First-principles data

| compound | space group | system | theory | energy of formation [eV per atom] | lab value |
|---|---|---|---|---|---|
| CsNaS (cesium sodium sulfide) | P6₃/mmc | - | r2SCAN | -1.22 | - |
| MgMn5Te8 | P-3m1 | - | HSE06 | -0.59 | - |
| ThPt6B3 | P-6m2 | - | r2SCAN | -0.60 | - |
| Lu₅Mn₆C₉ (lutetium manganese carbide) | I4̄3m | - | r2SCAN | -0.31 | - |
| rhombohedral LaFeO₃ | - | - | r2SCAN+U+rVV10 | -2.86 | LaFeO3 (Pnma): formation enthalpy -1351 kJ/mol (compiled experimental thermochemistry) |
| Ba-Al-Sn-Bi compound BaAlSnBi | I4/mmm | - | PBE | -0.44 | - |
| KNb2O3N | Pm | no spin | r2SCAN+rVV10 | -2.15 | - |
| TlTaSe₃ (thallium tantalum selenide) | Pnma | - | r2SCAN | -0.78 | - |
| TlAl₃Te₅ (thallium aluminum telluride) | Cmc2₁ | - | r2SCAN+rVV10 | -0.50 | - |
| ZrFe₄Si₂ (zirconium iron silicide) | Pnnm | - | r2SCAN | -0.41 | - |
| Ba-Cd-Bi compound BaCd₂Bi₂ | Pnma | - | r2SCAN | -0.54 | - |
| Na-Au-In compound Na₂Au₃In | Pmna | - | r2SCAN | -0.39 | - |